DFT results

## CuGaSeTe (Cc, No. 9)
HISS results
calculated electronic band gap: 1.85 eV
observed: CuGaSeTe (I-42d): band gap = 1.5 eV (film, optical transmittance and reflectance)

## Pb3MgSnS5 (R3m), on the lattice of Pb3CdSnS5
HSE06 hybrid DFT results
calculated min. direct gap: 0.808 eV

## BaIrF6 (R-3m), -1.5% biaxial strain in the (11-20) plane
r2SCAN meta-GGA results
volume: 14.5 Å³ per atom
observed: unstrained BaIrF6 (R-3): volume = 14.38 Å³/atom (293 K, diffraction)

## LaPtSn (P-6m2, No. 187), -3.6% equibiaxial strain in (11-20)
r2SCAN meta-GGA results
minimum optical phonon frequency ω_min at the Γ point (imaginary modes negative): 84.65 1/cm

## BaMgAg2In (I-4m2)
PET-MAD-S 1.6 (machine-learned potential) results
formation energy per atom: -0.32 eV atom⁻¹

## Hf₃TiRh₂ (P4/mmm, No. 123)
PET-MAD-S 1.6 (machine-learned potential) results
volume: 18.0 Å³ per atom

## Y₄Cu₂LiAgC₂ (I4/mmm, No. 139)
PET-OMAD-S (machine-learned potential) results
bulk modulus B_0: 86 GPa

## Sr₂Ni₃P₄ (P-4m2, No. 115)
PET-OMat-S (machine-learned potential) results
polycrystalline shear modulus in the Voigt-Reuss-Hill approximation: 62.15 GPa
isotropic Young's modulus in the Voigt–Reuss–Hill (VRH) scheme: 153.1 GPa
elastic modulus C11: 169.8 GPa
elastic modulus C12: 58.86 GPa
elastic modulus C13: 59.17 GPa
elastic modulus C33: 160.7 GPa

## SrNiTeO₆ (P312, No. 149)
r2SCAN meta-GGA results
unit-cell edge length a: 5.012 Å
lattice parameter c: 5.458 Å
theoretical density: 5.173 g/cm³
mean nearest-neighbor separation: 1.951 Å
shortest center-to-vertex distance in the Sr coordination polyhedron: 2.517 Å
maximum first-shell bond length around strontium: 2.517 Å

## Li₂MgI₄ (C2/m, No. 12)
HSE06 hybrid DFT results
calculated electronic band gap: 4.25 eV

## MgZrRu₄ (F-43m, No. 216)
MS0 results
formation energy per atom: -0.17 eV atom⁻¹

## CdAl₃N (Pm-3m, No. 221)
LDA (VWN) results
remark: doubtful
mean density of states in a window of roughly ±0.2 eV centred on E_F: 0.604 states/eV per atom

## In₂PdNi (P4/mmm, No. 123)
HISS results
minimum optical phonon frequency ω_min at the Γ point (imaginary modes negative): 68.10 1/cm

## Au₅Ag (P4/mmm, No. 123)
EAM (force field) results
volume: 16.9 Å³ per atom

## Mg₄HgZnO₆ (P-3m1, No. 164)
GGA-PBEsol results
remark: doubtful
mean high-frequency relative permittivity: 4.631
zero-frequency electronic refractive index (directional average): 2.152

## zinc titanium nitride (P3m1, No. 156)
RPA@r²SCAN results
formation energy per atom: -0.89 eV atom⁻¹

## zinc indate (Cmcm, No. 63)
GGA-PBEsol results
formation energy per atom: -1.44 eV atom⁻¹

## Rh₂Cu₃ (I4/mmm, No. 139)
GGA-PBEsol results
mean density of states in a window of roughly ±0.2 eV centred on E_F: 1.269 states/eV per atom
spin polarization P close to the Fermi level: -12.65 %
maximum spin magnetic moment on a single atom: 0.312 Bohr magnetons

## La4Se3S (Pm-3m)
revTPSS results
calculated electronic band gap: 0.00 eV

## Ba2CuNiGe6 (Amm2), at 2 GPa
MACE-MPA-0 (machine-learned potential) results
volume: 20.8 Å³ per atom

## Cd₃HgSTe₃ (P3m1, No. 156)
DFT-LDA results
volume: 31.3 Å³ per atom

## AlZrSiN (P6₃mc, No. 186)
GGA-PBEsol results
formation energy per atom: -0.41 eV atom⁻¹

## RbB₃S₅ (P1, No. 1)
r²SCAN+SOC results
formation energy per atom: -0.77 eV atom⁻¹

## Sc₄TiVNi₆ (C2/m, No. 12), under 15 GPa
HSE06 hybrid DFT results
minimum optical phonon frequency ω_min at the Γ point (imaginary modes negative): 51.24 1/cm